When CuAu-ordered InAlAs₂ is calculated with HSE06, the volume is 25.5 Å³ per atom.
When CdIn₂GeN₄ (I-4, No. 82) is calculated with r²SCAN, the volume is 14.3 Å³ per atom.
When MgZr₆N₈ (Fm-3m, No. 225) is calculated with GGA-PBEsol, the volume is 12.1 Å³ per atom.
We ran r²SCAN on Mg3MnCo4Ni (Imma) and found that its volume is 13.7 Å³ per atom.
When antimony thiophosphate (P-1, No. 2) is calculated with r2SCAN+rVV10, the volume is 25.6 Å³ per atom. In experiments on it, the volume is 25.58 Å³/atom (293 K, diffraction).
When NiPd₄InAs (P4/mmm, No. 123) is calculated with r²SCAN, the volume is 15.6 Å³ per atom.
When Sr₄SnTe₂ (I-42d, No. 122) (spin-unpolarized) is calculated with r²SCAN, the volume is 36.5 Å³ per atom.
We ran r²SCAN on Cs2Rb (P42/mnm) and found that its volume is 114.1 Å³ per atom.
When BeScAlO4 (Pnma) is calculated with r²SCAN, the volume is 9.8 Å³ per atom.
We ran r²SCAN on Cu3Sc2AlO6 (R-3c) and found that its volume is 11.7 Å³ per atom.
When Ag₁₁MnGeAs₃Se₁₆ (Cm, No. 8) is calculated with r2SCAN+rVV10, the volume is 24.7 Å³ per atom.
We ran r²SCAN on V₂CSb (R-3m, No. 166) and found that its volume is 13.8 Å³ per atom.